{"compound": "SnZnCSe", "space_group": "I212121", "system": "uniaxial [010] strain of +0.75%", "method": "PBE+D3", "volume [Å³ per atom]": 19.8}
{"compound": "La2CoAlO6", "space_group": "P4/mmm", "system": "+2% biaxial strain in the (100) plane", "method": "PBE", "volume [Å³ per atom]": 11.4}
{"compound": "zirconium titanate", "space_group": "Cmmm", "method": "rigid-ion Morse (force field)", "volume [Å³ per atom]": 11.6}
{"compound": "Mo2SSe3", "space_group": "P-6m2", "system": "(0001)-plane biaxial strain: -0.5%", "method": "GFN1-xTB (tight binding)", "remark": "doubtful: it relaxed to a cell whose proportions differ from the given one's by over 8%", "volume [Å³ per atom]": 19.5}
{"compound": "magnesium silicon nitride", "space_group": "P-6m2", "method": "r2SCAN", "volume [Å³ per atom]": 13.0}
{"compound": "Nb3Ta3Si4", "space_group": "Amm2", "system": "(001)-plane biaxial strain: -0.8%", "method": "PBE", "volume [Å³ per atom]": 15.8}
{"compound": "Al2NiCo", "space_group": "P21", "system": "uniaxial [100] strain of -3%", "method": "r2SCAN", "volume [Å³ per atom]": 11.7}
{"compound": "GaPO4", "space_group": "I-4", "experimental value": "GaPO4 (P3121): volume = 12.74 Å³/atom (293 K, diffraction)", "method": "PET-OMAD-S+D3(BJ) (machine-learned potential)", "volume [Å³ per atom]": 14.3}
{"compound": "ZnMgO2", "space_group": "R3m", "system": "uniaxial [11-20] strain of -1.2%", "method": "PET-OMat-S (machine-learned potential)", "volume [Å³ per atom]": 12.3}
{"compound": "zinc difluoride", "space_group": "Pbcn", "experimental value": "ZnF2 (P42/mnm): volume = 11.56 Å³/atom (293 K, diffraction)", "method": "PBE", "volume [Å³ per atom]": 12.0}
{"compound": "MoW3O12", "space_group": "I4mm", "system": "(001)-plane biaxial strain: +1%", "method": "PET-OMAD-S (machine-learned potential)", "volume [Å³ per atom]": 14.1}
{"compound": "Al3Ga3N5As", "space_group": "Cm", "system": "(010)-plane biaxial strain: +1%", "method": "PBE", "volume [Å³ per atom]": 13.0}
{"compound": "Ba2SbNbTe6", "space_group": "P-3m1", "system": "at 3 GPa", "method": "PET-OMAD-S+D3(BJ) (machine-learned potential)", "remark": "doubtful: it relaxed to a cell whose proportions differ from the given one's by over 8%", "volume [Å³ per atom]": 28.5}
{"compound": "SnBeCTe", "space_group": "I212121", "system": "at a pressure of 3 GPa", "method": "r2SCAN", "volume [Å³ per atom]": 18.7}
{"compound": "theta-TaN", "space_group": "P-6m2", "system": "-3% biaxial strain in the (0001) plane", "experimental value": "unstrained TaN (P-6m2): volume = 10.78 Å³/atom (diffraction)", "method": "PET-MAD-S 1.6 (machine-learned potential)", "volume [Å³ per atom]": 10.2}
{"compound": "cubic perovskite GaBiO3", "method": "r2SCAN", "volume [Å³ per atom]": 11.5}
{"compound": "Sc2YN3", "space_group": "P-3m1", "method": "PET-OMAD-S (machine-learned potential)", "volume [Å³ per atom]": 12.2}
{"compound": "Nb2Ta2AsP3", "space_group": "Pmm2", "system": "uniaxial [100] strain of +2.4%", "method": "r2SCAN", "volume [Å³ per atom]": 16.4}
{"compound": "Ni2FeMoP2", "space_group": "Amm2", "system": "(001)-plane biaxial strain: +1%", "method": "PBEsol", "volume [Å³ per atom]": 11.5}
{"compound": "GeSi3O8", "space_group": "C2/m", "system": "(010)-plane biaxial strain: -1%", "method": "PBE", "volume [Å³ per atom]": 8.3}
{"compound": "Pb4C3Ge", "space_group": "P-4m2", "system": "at a pressure of 4 GPa", "method": "PBEsol", "volume [Å³ per atom]": 20.4}
{"compound": "ZrSn3O8", "space_group": "P2", "method": "PET-OMat-S (machine-learned potential)", "volume [Å³ per atom]": 12.5}
{"compound": "MgCd2SSe2", "space_group": "Imm2", "system": "-2.4% biaxial strain in the (001) plane", "method": "LDA", "volume [Å³ per atom]": 25.4}
{"compound": "HfTiVN3", "space_group": "P-3m1", "system": "P-3m1 order with 33% unlike pairs", "method": "SevenNet-l3i5 (machine-learned potential)", "volume [Å³ per atom]": 10.0}
{"compound": "chalcopyrite copper aluminum sulfide", "system": "uniaxial [001] strain of -2%", "experimental value": "unstrained CuAlS2 (I-42d): volume = 18.57 Å³/atom (diffraction)", "method": "PBE", "volume [Å³ per atom]": 18.8}
{"compound": "WMoS6", "space_group": "P4/mmm", "method": "LDA", "volume [Å³ per atom]": 24.5}
{"compound": "Hf2Ca2SiCl5", "space_group": "Immm", "method": "vdW-DF2", "volume [Å³ per atom]": 25.2}
{"compound": "FeHf6TeS", "space_group": "P-6", "method": "PBEsol", "volume [Å³ per atom]": 18.4}
{"compound": "In7Ga", "space_group": "Cmmm", "method": "PBE", "volume [Å³ per atom]": 26.4}
{"compound": "InTlAsI", "space_group": "Fmmm", "method": "PBE", "volume [Å³ per atom]": 33.4}
{"compound": "BiInAg", "space_group": "Imm2", "system": "uniaxial [010] strain of +1%", "method": "PBE+D3(BJ)", "volume [Å³ per atom]": 24.4}
{"compound": "TiSnSr2O6", "space_group": "Fm-3m", "method": "AM05", "volume [Å³ per atom]": 12.8}